First-principles data

[HSE] IrAgCu2 (P4/mmm), at 10 GPa (remark: without LO-TO splitting): highest Γ-point phonon frequency = 247 cm⁻¹
[HISS] GeSc2Se (R-3m), sheared by +1.12% between the [0001] and [1-100] axes (remark: without LO-TO splitting): highest Γ-point phonon frequency = 278 cm⁻¹
[HSE] hexagonal diamond Si (P63/mmc) (remark: without LO-TO splitting): highest Γ-point phonon frequency = 523 cm⁻¹; vs lab value: highest zone-centre phonon = 516 cm⁻¹ (4-layer polytype, powder, Raman at room temperature)
[PET-MAD-S 1.6 (machine-learned potential)] Fr2AgYBr2Cl4 (I4/mmm) (remark: without LO-TO splitting): highest Γ-point phonon frequency = 261 cm⁻¹
[r²SCAN] HfInPd2 (P4/mmm), in the Pd2InAl lattice (remark: without LO-TO splitting): highest Γ-point phonon frequency = 186 cm⁻¹
[AM05] BaNi2P2 (I4/mmm) (remark: without LO-TO splitting): highest Γ-point phonon frequency = 352 cm⁻¹
[r²SCAN] As2Ga5N3 (R3m), +1% (10-10) biaxial strain (remark: without LO-TO splitting): highest Γ-point phonon frequency = 633 cm⁻¹
[SevenNet-0+D3(BJ) (machine-learned potential)] Mg2Si (Fm-3m), +1% biaxial strain in the (111) plane (remark: without LO-TO splitting): highest Γ-point phonon frequency = 257 cm⁻¹; vs lab value: unstrained Mg2Si (Fm-3m): highest zone-centre phonon = 266.9 cm⁻¹ (300 K, infrared-active TO mode)